Calculated properties

compound  symmetry  case  method  average volume per atom [Å^3/atom]  measured
CClF$_{3}$  Cmc2$_{1}$, No. 36  pressurized to 4.5 GPa  r2SCAN+rVV10  12.3  -
In$_{2}$B$_{2}$NAs$_{3}$  Amm2, No. 38  -  PET-OMat-S (machine-learned potential)  18.4  -
CoPt4Cu3  I4/mmm  -  DFT (r2SCAN)  13.5  -
zinc metaborate (ZnB2O4)  No. 87  -  hybrid DFT (HSE06)  9.9  -
LiCoC$_{4}$O$_{4}$  P$\bar{4}$3m, No. 215  pressurized to 2 GPa  DFT (r2SCAN)  16.3  -
AuCd$_{2}$InSe$_{4}$  I$\bar{4}$2m, No. 121  -  PET-OMAD-S+D3(BJ) (machine-learned potential)  26.8  -
TiNbN  P4/nmm, No. 129  -  mBEEF  12.6  -
In$_{2}$S$_{3}$  R$\bar{3}$c, No. 167  ε_[0001] = -0.75%, uniaxial  DFT (r2SCAN)  22.2  unstrained In2S3 (R-3c): volume 21.83 Å³/atom (diffraction)
Au$_{12}$Zn$_{3}$Cu  Im$\bar{3}$m, No. 229  (001)-plane biaxial strain: +2.4%  PET-OMAD-S (machine-learned potential)  16.2  -
ScPbIO$_{6}$  P312, No. 149  -  DFT (LDA)  14.2  -
Ge$_{3}$Si$_{2}$C  P3m1, No. 156  ε_[0001] = +1.5%, uniaxial  GFN1-xTB (tight binding)  19.9  -
orthorhombic perovskite CdTiO$_{3}$  Pnma, No. 62  -  PET-OMat-S (machine-learned potential)  11.4  CdTiO3 (Pna21): volume 11.03 Å³/atom (diffraction)